First-principles data

formula, symmetry, system, functional, remark, V/N [Å³/atom], lab value
wurtzite MgTe, P63mc, -, PBEsol, -, 33.4, volume 32.42 Å³/atom (diffraction)
cubic Mg3AuN, Pm-3m, -, optB88-vdW, -, 15.3, -
CrB-type HfAl, Cmcm, -, PBEsol, -, 18.5, -
trigonal La2O2Te, P-3m1, -, TM, -, 22.3, La2O2Te (I4/mmm): volume 22.13 Å³/atom (diffraction)
tetragonal Be2CdZnTe4, I-4, -, r2SCAN, -, 26.8, -
monoclinic Y2Ga2Se, C2/m, -, r2SCAN, -, 22.3, -
monoclinic Rb2Li2SnO4, C2/m, -, MACE-MPA-0 (machine-learned potential), -, 14.4, -
orthorhombic CdP2, -, -, rev-vdW-DF2, -, 23.9, volume 23.07 Å³/atom (diffraction)
rhombohedral AlSiP, R3m, ε_biax = +2.25% in the (11-20) plane, PET-MAD-S 1.6 (machine-learned potential), -, 21.3, -
zinc-blende MgSe, F-43m, at 1.5 GPa, PET-OMAD-S (machine-learned potential), -, 25.3, -
tetragonal Cu2ZnI4, I-42m, uniaxial [100] strain of +1%, PET-MAD-S 1.6 (machine-learned potential), -, 31.1, -
Ta4As5P3, P1, -, PBEsol, -, 16.9, -
monoclinic SrZrAs2O8, C2/m, under 12 GPa, r2SCAN, -, 12.5, -
CsNaZnO2, C2/c, -, r²SCAN-L, -, 16.6, -
L13 Pt3Cu, -, -, rSCAN, -, 14.5, -
monoclinic Ir3Si2, C2/m, -, rev-vdW-DF2, -, 14.3, -
LiAgGeO3, P212121, -, r²SCAN+D3(BJ), -, 12.1, -
monoclinic KLiSnS2, C2/m, under 2 GPa, r2SCAN, -, 24.3, -
In3BN3P, P3m1, -2% biaxial strain in the (11-20) plane, AM05, -, 14.3, -
monoclinic Pd3PtGe4, Pm, -, r2SCAN, -, 16.2, -
cubic Au7Rh, Fm-3m, -, OFR2, -, 16.7, -
orthorhombic GaAl2P3, Immm, -, PBEsol, -, 16.2, -
tetragonal HfZrZnIn, I4/mmm, -, HSE06, -, 20.0, -
Ga5P3Sb2, R3m, -, PBEsol, -, 23.3, -
Pt5Ag3, Cmmm, -, PET-OMat-S (machine-learned potential), -, 16.2, -
orthorhombic AuHg2BSe2S2, Pmn21, -, SevenNet-l3i5 (machine-learned potential), doubtful: it relaxed to a cell whose proportions differ from the given one's by over 8%, 23.8, -
hexagonal Sc2C, P63mc, -, BEEF-vdW, -, 17.9, -
tetragonal Ti2Ag, I4/mmm, uniaxial [001] strain of -0.5%, EAM (force field), -, 17.9, -
orthorhombic BSe, Fmm2, -, SevenNet-0+D3(BJ) (machine-learned potential), doubtful: it relaxed to a cell whose proportions differ from the given one's by over 8%, 15.8, -
orthorhombic Sr2Zn4AlGaGe2, Amm2, -, PBEsol, -, 19.7, -
tetragonal Ti2HfBi, P4/mmm, -, LAK, -, 20.9, -
rhombohedral La2RuTe, R-3m, -, PBEsol, -, 28.8, -